First-principles data

Ni3Sn2P2 in R-3m was studied in PBEsol, where its volume per atom equals 15 Å^3/atom.

2H-AlN (-2.25% biaxial strain in the (0001) plane) was studied in PBEsol, where its volume per atom equals 10 Å^3/atom. Experimentally, unstrained AlN (P63mc) has a volume of 10.43 Å³/atom (diffraction).